DFT results

With PET-OMat-S (machine-learned potential), we obtain for TaNbO<sub>4</sub> (tantalum niobium oxide) (#113) an elastic stiffness coefficient c<sub>44</sub> of 69.06 GPa.

With GGA-PBE, we obtain for Na<sub>4</sub>TeO<sub>5</sub> (#2) (at a pressure of 12 GPa) an atomic volume of 11.1 Å3/atom. As measured, Na4TeO5 (P-1) at ambient pressure has a volume of 11.88 Å³/atom (diffraction).

Calculations on PbZnF4 (Cmmm) with DFT-LDA yield a ΔE<sub>f</sub> of -2.42 eV/atom.

Calculations on delafossite LaCuO2 (R-3m) (+1.5% biaxial strain in the (0001) plane, other dimensions held) with r²SCAN yield a strain-induced change in total energy of 5.699 meV per atom and a half-trace of the in-plane stress tensor (compression negative) of 3.255 GPa.